Calculated properties

barium nickel fluoride in Cmc2_1, ε = +1.5% along [100], all other strain components zero; vdW-DF; maximum local spin moment 1.707 μB [experiment: unstrained BaNiF4 (Cmc21): ordered moment 1.96 μB (for Ni, 4.2 K, powder neutron diffraction)]